{"compound": "tetragonal ZnRu₂Ni", "space_group": "#123", "method": "MACE-MPA-0 (machine-learned potential)", "elastic constant C44 [GPa]": 103.5, "Poisson's ratio (Hill average)": 0.367, "longitudinal speed of sound in a polycrystal [km/s]": 4.978, "transverse speed of sound in a polycrystal [km/s]": 2.282, "elastic Debye temperature [K]": 325.1}
{"compound": "tetragonal nickel", "space_group": "#139", "system": "at p = 8 GPa", "method": "DFT (r2SCAN)", "theoretical band gap [eV]": 0.00, "experiment": "Ni (phase not stated) at ambient pressure: band gap = 0 eV (a metal, no gap)"}
{"compound": "ZnTiO3", "space_group": "Pna21", "system": "-1.5% biaxial strain in the (001) plane", "method": "DFT-PBE", "volume [Å³/atom]": 10.3}
{"compound": "monoclinic PtSnS₂Te₂", "space_group": "#10", "system": "ε_biax = +0.75% in the (001) plane", "method": "DFT-PBEsol", "density of states within about 0.2 eV of the Fermi level [states/eV per atom]": 0.234, "energy relative to the unstrained cell [meV/atom]": 0.487, "mean in-plane stress, positive in tension [GPa]": 0.552}
{"compound": "cubic cadmium selenide", "space_group": "#225", "system": "NaCl-type starting structure", "method": "PBE+D3(BJ)", "shear modulus (Hill average) [GPa]": 31.04, "Young's modulus (Hill average) [GPa]": 81.02, "energy relative to the wurtzite structure [meV/atom]": 53.63, "experiment": "CdSe (P63mc): shear modulus = 15.3 GPa, Young's modulus = 42 GPa"}
{"compound": "trigonal PbSi₃C₃Sn", "space_group": "#156", "system": "ε_biax = -1.6% in the (0001) plane", "method": "r²SCAN+rVV10", "strain normal to the (0001) plane [%]": 0.164}
{"compound": "SiGe", "space_group": "P3m1", "method": "PET-MAD-S 1.6 (machine-learned potential)", "lowest optical phonon at the zone centre (negative if imaginary) [cm⁻¹]": 66.05}
{"compound": "PtCuAsS2", "space_group": "Cmc21", "system": "+2.4% uniaxial strain along [010]", "method": "DFT-PBEsol", "volume [Å³/atom]": 17.3, "experiment": "unstrained PtCuAsS2 (Cmc21): volume = 17.45 Å³/atom (diffraction)"}
{"compound": "monoclinic VInCa₂O₆", "space_group": "#14", "method": "CHGNet 0.3.0 (machine-learned potential)", "remark": "without LO-TO splitting", "highest zone-center phonon [cm-1]": 664}
{"compound": "monoclinic GeCTe₄", "space_group": "#5", "method": "DFT-PBE", "volume [Å³/atom]": 35.6}
{"compound": "orthorhombic W₅GeSi₂", "space_group": "#46", "system": "ε_biax = +2.4% in the (100) plane", "method": "DFT-PBEsol", "volume [Å³/atom]": 14.9}
{"compound": "tetragonal CuCdCeO₄", "space_group": "#107", "system": "+0.5% uniaxial strain parallel to [110]", "method": "SevenNet-0 (machine-learned potential)", "volume [Å³/atom]": 12.9}